| Compound | Space group | System | Theory | Remark | Calculated band gap [eV] | observed |
|---|---|---|---|---|---|---|
| Fe3Sn2Pb | P-6m2 | - | HSE06 hybrid DFT | - | 0.00 | - |
| Ta₂Nb₇ | C2/m, #12 | +1% equibiaxial strain in (100) | DFT (PBEsol) | - | 0.00 | - |
| KC₂N₂Br | C2/m, #12 | - | M08-HX | - | 8.43 | - |
| Mg₂Hg₂STe₃ | Pmm2, #25 | - | PBEsol0+SOC | - | 1.61 | - |
| NbSnS2Se2 | P-3m1 | +1.2% biaxial strain in the (0001) plane | HSE06+D3(BJ) | - | 0.00 | - |
| Zn₅Cu₄ | I4/mmm, #139 | cell parameters taken from Au₅Cu₄ | SG4 | - | 0.00 | - |
| InAlSe₃ | R32, #155 | cell parameters taken from InAlS₃ | HSE06 hybrid DFT | - | 2.08 | - |
| AgCuGa₂Te₃S | Cm, #8 | +1.5% equibiaxial strain in (001) | HISS | - | 0.89 | - |
| NbFeSb | F-43m, #216 | -1% equibiaxial strain in (001) | HSE06 hybrid DFT | - | 1.22 | unstrained NbFeSb (F-43m): band gap 0.41 eV (room-temperature FTIR reflectance) |
| Mg₃CdSSeTe₂ | Cm, #8 | 4 GPa | r2SCAN meta-GGA | - | 2.20 | - |
| Mg3HgS4 | P-43m | - | DD-r2SCANH+SOC | - | 3.66 | - |
| Ta₃N₅ | Cmcm, #63 | ε_biax = +2.25% in the (010) plane, all other strains zero | HSE06 hybrid DFT | - | 2.07 | - |
| SnCdSeTe | Pm, #6 | cell parameters taken from SnZnSeTe | HSE06 hybrid DFT | doubtful | 0.33 | - |
| CdHg₄S₄Se | R3m, #160 | - | DFT (PBEsol) | - | 0.00 | - |
| AlN | P4₂/mnm, #136 | - | HSE06 hybrid DFT | - | 5.24 | AlN (hexagonal, P63mc): band gap 6.0 eV |
| Hf₆NiGe₂ | P-62m, #189 | [0001] axis strained uniaxially by -0.5% | r2SCAN+SOC | - | 0.00 | - |
| B₇P₂As₃Sb₂ | R3m, #160 | - | HSE06 hybrid DFT | - | 0.96 | - |
| Sr₃Ag₂Mg₂P₄ | P-3m1, #164 | - | SCAN0 | - | 1.67 | - |
| PtPd₂In | P4/mmm, #123 | - | HSE06 hybrid DFT | - | 0.00 | - |
| Ca2TeBr2 | C2/m | - | PBE0-1/3 | - | 4.63 | - |
| GeSi₅N₈ | F-43m, #216 | 4 GPa | GW (G0W0 from r2SCAN) | - | 5.19 | - |
| TiNiGa | P-62m, #189 | +1% equibiaxial strain in (10-10) | HSE06 hybrid DFT | - | 0.00 | - |
| Zr₃Sn | P6₃/mmc, #194 | - | PBEsol+SOC | - | 0.00 | Zr3Sn (A15, Pm-3n): band gap 0 eV (a metal, no gap) |
| WC-type NbN | P-6m2, #187 | - | HISS | - | 0.00 | NbN (δ, cubic, Fm-3m): band gap 0 eV (a metal, no gap) |
| HfTi₂Ag₃ | P4/mmm, #123 | - | HSE06 hybrid DFT | - | 0.00 | - |
| Ti₃InN | Pm-3m, #221 | [001] axis strained uniaxially by +1.5% | SG4 | - | 0.00 | - |
| CaMgIn | I4/mmm, #139 | - | HSE06 hybrid DFT | - | 0.00 | - |
| Sn₂Pb₂S₂TeSe | Pm, #6 | [100] axis strained uniaxially by +1.2% | GW (G0W0 from PBEsol) | - | 0.93 | - |
| Zr₄AgGa | I422, #97 | - | r2SCAN meta-GGA | - | 0.00 | - |
| ZrSnSSe₃ | Cm, #8 | - | GW (G0W0 from r2SCAN) | - | 1.40 | - |
| HfNb₂Se₅Te | Cm, #8 | - | HSE06 hybrid DFT | - | 0.00 | - |
| CaGeSe₂ | Pm, #6 | - | r2SCAN meta-GGA | - | 0.99 | - |